DFT results

With PET-OMAD-S (machine-learned potential), we obtain for hexagonal diamond silicon in P63/mmc, no. 194 an average volume per atom of 20 Å³/atom. Experimentally, Si (Fd-3m) has a volume of 20.02 Å³/atom (300 K, diffraction). With HSE06@PBE, we obtain for the (001) facet of sodium thioarsenate in P-421c, no. 114 (slab thickness = 10.8 Å) an IP of 6.7 eV. Calculations on Al4Ni5Cu7 in P-43m, no. 215 with PBE yield a N(E) within ~0.4 eV of EF of 0.443 states/eV per atom and an energy of mixing ΔE_mix (reference states: Cu3Al and Ni3Al, both in space group Fm-3m) of -37.88 meV/atom. Calculations on the (11-20) surface of InGa2As3 in P3m1 (6.2 Å film) with PBEsol yield an IP of 5.0 eV. With PBEsol, we obtain for HfZrN2 in P-6m2 a N(E) within ~0.4 eV of EF of 0.246 states/eV per atom. Calculations on the (110) surface of GeNiSi in F-43m (9.8 Å film) with LDA yield a WF of 5.0 eV. With PBEsol, we obtain for the (110) facet of AlRu2Nb in P4/mmm, no. 123 (slab thickness = 8.8 Å) a N(E) within ~0.2 eV of EF of 0.577 states/eV per atom. With PBE, we obtain for the (110) facet of NbTi3N4 in P4/mmm, no. 123 (slab thickness = 6.5 Å) a WF of 2.9 eV. With PBEsol, we obtain for the neutral Te_Se defect (site 3 of 4) in SnPb4Se4Te in Cm, no. 8 (supercell size: 30 atoms) a mean radial shift ⟨Δr⟩ of the defect's first neighbours (negative if inward) of 0.101 Å and a max. displacement of host atoms of 0.104 Å. Calculations on a sheet of 1T-TiSe2 in P-3m1 (2 layers) with SCAN yield a N(E) within ~0.2 eV of EF of 0.233 states/eV per atom. Calculations on BiCuSCl2 in Cmcm, no. 63 with HSEsol yield a theoretical VBM–CBM gap of 1.6 eV. In the lab, BiCuSCl2 (Cmcm) shows a band gap of 1.25 eV (orthorhombic Cmcm, powder, UV-vis-NIR diffuse reflectance). With PBEsol, we obtain for NiCoTiSi2 in I-4m2, no. 119 an average volume per atom of 12 Å³/atom. Calculations on the neutral Bi_Sb defect in a sheet of BiSnSbS4 (supercell size: 28 atoms) with LAK (remark: doubtful) yield an EA of 4.8 eV. Calculations on BaAu2PbO4 in C2/m with SevenNet-l3i5 (machine-learned potential) yield an average volume per atom of 20 Å³/atom. With HSE06@PBE, we obtain for GeSiN2O in Cc, no. 9 a theoretical direct band gap of 5.176 eV. With PBE+D3(BJ), we obtain for the (11-20) facet of SnAgAu2 in P-6m2, no. 187 (slab thickness = 4.2 Å) (remark: doubtful: it includes the strain energy of another functional's geometry) a γ_surf of 1.0 J/m². Calculations on the Bi_Sb defect (site 4 of 4) in ordered Ba0.5Ca0.5Sb2 in Pm, no. 6 (1/16 substitution) with PW91 yield a N(E) within ~0.4 eV of EF of 0.275 states/eV per atom. With PET-OMat-S (machine-learned potential), we obtain for the (10-10) facet of SnLiNa2 in P63/mmc, no. 194 (slab thickness = 13.0 Å) a γ_surf of 0.5 J/m². Calculations on Al3BAs4 in P3m1, no. 156 with HSE06 yield a theoretical VBM–CBM gap of 0.9 eV. Calculations on the (11-20) facet of ordered Cd0.5Zn0.5Se in P3m1, no. 156 (slab thickness = 8.4 Å) with PBE yield an average distance from each atom to its closest neighbor of 2.489 Å, a geometric slab thickness excluding atomic radii of 6.986 Å and a smallest interatomic separation of 2.406 Å. With PBE, we obtain for the (110) surface of HfFeSe in F-43m (10.1 Å film) (remark: doubtful) a WF of 3.7 eV. Calculations on SnInAg in Amm2, no. 38 with PBE+D3 yield a theoretical VBM–CBM gap of 0.0 eV. Calculations on the (110) surface of AgNiAl in I4mm (4.2 Å film) with r2SCAN (remark: doubtful: it includes the strain energy of another functional's geometry) yield a γ_surf of 1.4 J/m². Calculations on the (001) surface of ZnAl2 in Immm (4.2 Å film) with PBE+D3 (remark: doubtful: it includes the strain energy of another functional's geometry) yield a γ_surf of 1.2 J/m². With PET-OMat-S+D3(BJ) (machine-learned potential), we obtain for an isolated sheet of CdI2-type nickel dioxide (layer number N = 1) an energy of cleavage of 0.4 J/m². Calculations on NbTaSc2O8 in C222, no. 21 with MACE-MPA-0 (machine-learned potential) yield an average volume per atom of 14 Å³/atom. Calculations on CoSnO3 in R3c with PBE+U (remark: not the ground state) yield a theoretical VBM–CBM gap of 0.5 eV. Calculations on the (100) facet of WHfO4 in P21, no. 4 (slab thickness = 9.8 Å) with LAK (remark: doubtful: it includes the strain energy of another functional's geometry) yield a γ_surf of 1.4 J/m². With PBE, we obtain for the (010) facet of TlAgTe in Pnma, no. 62 (slab thickness = 7.4 Å) an EA of 3.7 eV. Calculations on the Sn_Al defect (site 2 of 2) in Al2Ga3ScN6 in P3m1, no. 156 (25% Sn doping) with LDA (remark: doubtful: the moment doesn't fit the electron count, so bands are partly filled on this k-mesh) yield a net magnetic moment of the simulation cell (spin only) of 0.687 μ_B and a largest local magnetic moment (spin contribution) of 0.256 μ_B. With rVV10, we obtain for an isolated sheet of Cr2VSe2Te4 in C2/m, no. 12 (layer number N = 1) (remark: doubtful) a N(E) within ~0.2 eV of EF of 0.418 states/eV per atom and a degree of spin polarisation around EF of 33.96 %. Calculations on the (100) facet of ZnCd2SSe2 in I-4m2, no. 119 (slab thickness = 8.4 Å) with PBE yield an EA of 4.3 eV.